DFT results

- tetragonal BiOBr, 2D form, 2 layers: mTASK electron affinity (EA) 3.89 eV
- Chevrel-phase Mo3S4, I replacing S (4-fold site), 1 in 16: hybrid DFT (HSE06) computed maximum gap around the Fermi energy 0.686 eV, computed energy gap between occupied and unoccupied states 0.000 eV; vs expt.: undoped Mo3S4 (Mo6PbS8 type, R-3): band gap = 0 eV (a metal, no gap)
- AlFe5Mn2 (space group I4/mmm), (100) slab, 5.8 Å film: DFT-PBEsol (remark: doubtful) mean distance to the closest neighbouring atom 2.348 Å, film thickness (nucleus to nucleus) 4.177 Å, shortest interatomic distance 2.238 Å
- Mo5W2C7 (space group P-6m2): rev-vdW-DF2 ΔE_f -0.23 eV per atom
- NaHCN2 (space group Pbcm), neutral N-on-C antisite defect, 40-atom cell: BLYP total magnetization of the cell 1 Bohr magnetons, maximum local spin moment 0.361 Bohr magnetons
- Ga2GeS (space group I-42d), (110) slab, 4.0 Å film: DFT (r2SCAN) electron affinity (EA) 3.63 eV
- NiC4N2H8O4 (space group C2/m): r2SCAN+rVV10 mean atomic volume 8.2 A^3/atom; vs expt.: volume = 8.53 Å³/atom (293 K, diffraction)
- InCuAgHf (space group F-43m), (110) slab, 13.8 Å film: optB88-vdW (remark: doubtful: the cells may differ in a second way, such as a distortion that only some of them made, so their differences needn't come from the stated change) N(E) within ~0.2 eV of E_F 0.438 states/eV per atom
- Co2Fe5 (space group R-3m): DFT (r2SCAN) (remark: doubtful: it includes the strain energy of another functional's geometry) ΔE_f -0.14 eV per atom
- CaBa3 (space group C2/m): HISS N(E) within ~0.4 eV of E_F 1.390 states/eV per atom
- MoSSe (space group Pmma), 2D form, 1 layer: rev-vdW-DF2 IP 5.79 eV
- CoNiSnSb (space group Pmma): r2SCAN-L (remark: doubtful: it includes the strain energy of another functional's geometry) ΔE_f -0.14 eV per atom
- AgAuBaGe2 (space group I-4m2): DFT (r2SCAN) lattice constant a 4.629 Å, c 10.66 Å, D_calc 8.545 g cm⁻³, mean distance to the closest neighbouring atom 2.810 Å, shortest interatomic distance 2.573 Å
- NbTaCN (space group P3m1): MACE-MPA-0 (machine-learned potential) bulk modulus 288 GPa
- Pt14MoV (space group P4/mmm), neutral Pt-site vacancy (site 1 of 5), 32-atom cell: TASK N(E) within ~0.4 eV of E_F 0.979 states/eV per atom, spin polarization P close to the Fermi level 14.42 %, maximum local spin moment 1.881 Bohr magnetons
- ZrZn3 (space group P63/mmc), Sc substituting for Zr, 1 in 6: r2SCAN+SOC substitution energy -0.09 eV